Calculated properties

| Formula | Symmetry | System | experiment | Theory | Remark | Result |
|---|---|---|---|---|---|---|
| rhombohedral Ba₃Mg₃AsN₂H₃ | R3 | - | - | DFT (r2SCAN) | without LO-TO splitting | top zone-centre optical mode 1192 cm-1 |
| Fr2AgBiBr6 | Fm-3m | - | - | PET-MAD-S 1.6 (machine-learned potential) | - | VRH Poisson's ratio 0.341; isotropic aggregate V_P 2.627 km s⁻¹; aggregate shear-wave velocity V_S 1.291 km s⁻¹; Debye temperature from elastic constants 130.3 K |
| Hg3ZnSTe3 | R3m | +1.2% biaxial strain in the (11-20) plane | - | SevenNet-0 (machine-learned potential) | - | cell volume per atom 32.9 A^3/atom |
| tetragonal Rh₃Pt | I4/mmm | - | - | rev-vdW-DF2 | - | cell volume per atom 14.3 A^3/atom |
| Hf2NbRu2Cu | P4mm | - | - | PET-OMat-S (machine-learned potential) | without LO-TO splitting | top zone-centre optical mode 225 cm-1 |
| cubic VPt₃ | Pm-3m | - | - | hybrid DFT (HSE06) | - | minimum optical phonon frequency ω_min at the Γ point (imaginary modes negative) 123.3 cm-1 |
| chalcopyrite BeGeN₂ | - | - | - | DFT-PBEsol | - | hole conductivity effective mass (directional harmonic mean) 0.512 m₀; G_VRH 142.9 GPa; Hill-averaged Young's modulus 347.9 GPa; C11 318.8 GPa; C12 145.0 GPa |
| trigonal LiHgSBr | P3m1 | - | - | PET-OMat-S (machine-learned potential) | - | K_0 31 GPa |
| Ti6HfSiC4 | P-6m2 | - | - | DFT-PBEsol | - | cell volume per atom 12.5 A^3/atom |
| Ru3Sb | P63/mmc | - | - | DFT (r2SCAN) | doubtful | cell volume per atom 15.1 A^3/atom |
| Nowotny–Juza LiZnP | - | - | volume = 16.08 Å³/atom (diffraction) | DFT-PBEsol | - | cell volume per atom 15.1 A^3/atom |
| monoclinic Sn₅GeSi₃C | Cm | P = 1.5 GPa | - | DFT (r2SCAN) | - | electronic density of states near the Fermi level (within about 0.2 eV) 0.047 states/eV per atom |
| trigonal Ta₂Si | P-3m1 | biaxially strained by -3% in the (10-10) plane | - | DFT (LDA) | - | minimum optical phonon frequency ω_min at the Γ point (imaginary modes negative) 128.0 cm-1 |
| stannite Ag₂ZnSiSe₄ | - | - | - | DFT (r2SCAN) | - | ρ_calc 5.373 g/cc; average nearest-neighbor distance 2.408 Å; a-axis length 5.559 Å; c 12.50 Å; mean Se-site bond distance (CN = 4) 2.518 Å |
| tetragonal PbSnSe₂ | P4/mmm | biaxially strained by +1.6% in the (001) plane | - | BEEF-vdW | - | cell volume per atom 30.8 A^3/atom |
| orthorhombic ZrTiSi | Fmmm | - | - | DFT (r2SCAN) | - | electronic density of states near the Fermi level (within about 0.2 eV) 0.588 states/eV per atom; isotropically averaged Drude plasma energy 3.119 eV; ρ_0λ averaged over transport directions 19.22 10⁻¹⁶ Ω m² |
| trigonal Na₆OPo₂ | P-3m1 | - | - | MS-B86bl | - | average electron effective mass 0.14 m₀ |
| monoclinic ordered Cd₀.₆Zn₀.₄Se₀.₈Te₀.₂ | Cm | - | - | hybrid DFT (HSE06) | - | theoretical band gap 1.55 eV |
| Sn3As2P | C2/m | - | - | r2SCAN+rVV10 | - | average distance between P and its 3 nearest neighbours 2.558 Å; average distance between As and its 3 nearest neighbours 2.650 Å |
| tetragonal In₂SnPb | I-4m2 | +1% strain applied along the [010] axis | - | DFT-PBEsol | - | electronic density of states near the Fermi level (within about 0.2 eV) 0.531 states/eV per atom |
| cubic Ti₆PdPt | Pm-3 | biaxially strained by +1.5% in the (110) plane | - | DFT (r2SCAN) | - | cell volume per atom 16.1 A^3/atom |
| orthorhombic Cs₂Pd₂CoS₄ | Fmmm | - | - | PBEsol+DMFT | - | largest persistent d-electron local moment in the paramagnet 1.123 μ_B; maximum short-time (τ = 0) d-shell moment 1.532 μ_B |
| tetragonal AgAuSn | I4mm | - | - | WC | - | electronic density of states near the Fermi level (within about 0.2 eV) 0.288 states/eV per atom; mean Fermi speed 10.47 10⁵ m/s |
| RaSnF6 | R-3 | - | - | r2SCAN+D3(BJ) | - | average electron effective mass 0.56 m₀ |